DFT results

Mo2Ag3CuTe8 (space group F222) by GW (G0W0@r²SCAN) → computed Eg (direct) 0.866 eV
rock-salt InN (space group Fm-3m) by PBEsol (remark: without LO-TO splitting) → highest phonon wavenumber at q = 0 (without LO–TO splitting) 273 cm^-1; vs experiment: InN (F-43m): highest zone-centre phonon 457 cm⁻¹ (film, Raman scattering)
MnBa2O3 (space group P-3m1) by HSE03 → magnetic moment 0.83 μB per atom
C50H56F4N4O2 (space group P-1) by rMS-RPBEl (remark: doubtful: it includes the strain energy of another functional's geometry) → enthalpy of formation -0.12 eV per atom
ordered KAuSe0.5S2.5 (space group C2) by r2SCAN → volume 27.4 Å³ per atom
NbIr2 (space group P6/mmm) by MACE-MPA-0 (machine-learned potential) → enthalpy of formation -0.30 eV per atom
Ga2Ge2Te7 (space group C2/m), at the lattice parameters of Sc2Ge2Te7 by r2SCAN → near-Fermi-level density of states (DOS, window half-width ≈ 0.4 eV) 0.504 states/eV per atom
ordered Zn0.25Hg0.75Te (space group Amm2) by Stillinger-Weber (force field) → volume 32.3 Å³ per atom